Calculated properties

FeB-type titanium monosilicide (biaxially strained by +0.5% in the (001) plane) was studied in DFT-r2SCAN, where its bulk resistivity at room temperature equals 21 μΩ-cm. When unstrained TiSi (orthorhombic, Pnma) is measured, the resistivity is 63 μΩ cm.

zinc silicon nitride (R3m) was studied in DFT (LDA), where its elastic Debye temperature θD equals 666.7 K.

Within DFT-HSE06, dicopper tin trisulfide (Cmc2_1) is found to have a computed energy band gap of 0.9 eV.

Co2TiSi2 (I4/mmm) (using the Co2HfSi2 cell parameters) was studied in HISS+SOC, where its density of states N(E) averaged over approximately EF ± 0.2 eV equals 0.335 states/eV per atom.

Within DFT-r2SCAN, ordered Sc0.5Ga0.5N (P2/m) (remark: without LO-TO splitting) is found to have a highest Γ-point phonon frequency of 714 cm⁻¹.

Within DFT-r2SCAN, BaCoNiP2 (I-4m2) is found to have a density of states N(E) averaged over approximately EF ± 0.2 eV of 0.576 states/eV per atom, a spin polarization near the Fermi level of 13.39 % and a largest on-site spin moment of 1.126 μB.

Within DFT-HSE06, MgZn2O3 (Imm2) is found to have a computed Eg^dir of 3.192 eV. Experiment gives MgZn2O3 (alloy, P63mc) a band gap of 3.99 eV (film, optical transmission).

Ba4N2HBr (R-3m) was studied in DFT-PBEsol (remark: without LO-TO splitting), where its highest Γ-point phonon frequency equals 717 cm⁻¹.

Na2SnZrS4 (P2/m) was studied in DFT-r2SCAN, where its ⟨d⟩ from the S site to its 6 NNs equals 2.809 Å.

BaCdAu2Ag (F222) was studied in LDA (VWN), where its computed energy band gap equals 0.0 eV.

Within r²SCAN+D3(BJ)-ATM, ordered In0.6Al0.4Sb (I-4m2) is found to have a computed energy band gap of 0.8 eV.

ordered Hg0.25Zn0.75Te0.5S0.5 (Cm) was studied in AM05 (remark: doubtful: the gap is so narrow that the bands may be inverted), where its CBM effective mass equals 0.07 mₑ.

Within DFT-r2SCAN, AgRu7 (P4/mmm) is found to have a softest optical mode frequency at q = 0 (negative if unstable) of 70.62 cm⁻¹.

omega-iron (P6/mmm) was studied in DFT-r2SCAN, where its net magnetization equals 2.8 μB per atom. Measurements on Fe (bcc α) find a saturation moment per atom of 2.2 μB.

Within DFT (LDA), NbPtTl (F-43m) is found to have a CBM effective mass of 0.16 mₑ.

Within DFT-r2SCAN, Na3MoO3F3 (R3) (biaxially strained by -4.5% in the (0001) plane) is found to have a cell length a of 5.339 Å, a unit-cell parameter c of 15.19 Å, a density of 3.585 g/cm3, a mean nearest-neighbor separation of 2.000 Å, a shortest Na–neighbor distance in the first coordination shell of 2.175 Å and a longest Na–X distance (X = first-shell neighbor) of 2.374 Å. As measured, unstrained Na3MoO3F3 (R3) has a = 5.631, c = 14.546 Å (diffraction).

Hf4PdCu (P4/mmm) was studied in DFT-PBEsol, where its compression modulus equals 139 GPa.

TiPtZn (Cmcm) (on the lattice of HfPtZn) was studied in DFT-PBEsol, where its density of states N(E) averaged over approximately EF ± 0.2 eV equals 0.660 states/eV per atom, its polarization-averaged intraband plasma energy equals 3.364 eV and its (ρλ)_avg over directions equals 15.19 10⁻¹⁶ Ω m².

TaMn4Ru (F-43m) was studied in RPA@r²SCAN, where its E_f equals -0.1 eV atom⁻¹.

Within DFT-HSE06, Fe4Al3 (I4/mmm) (+3% uniaxial strain along [001]) is found to have a density of states N(E) averaged over approximately EF ± 0.2 eV of 0.265 states/eV per atom, a spin polarization near the Fermi level of -19.15 %, a largest on-site spin moment of 3.025 μB, a strain energy of 4.257 meV/atom and a uniaxial tensile stress (negative in compression) of 3.239 GPa.

ScAgSe2 (P3m1) was studied in SevenNet-0 (machine-learned potential), where its softest optical mode frequency at q = 0 (negative if unstable) equals 44.42 cm⁻¹.

Within DFT-PBEsol, ordered Hf0.2Zr0.8 (Immm) (biaxially strained by +1% in the (010) plane) (remark: without LO-TO splitting) is found to have a highest Γ-point phonon frequency of 169 cm⁻¹.

Within DFT-PBEsol, Ca3HfZr2Bi6 (C2/m) is found to have a cell volume per atom of 29 A^3/atom.

Within DFT-PBEsol, Rb2BaThS4 (P2/m) is found to have a computed energy band gap of 2.2 eV.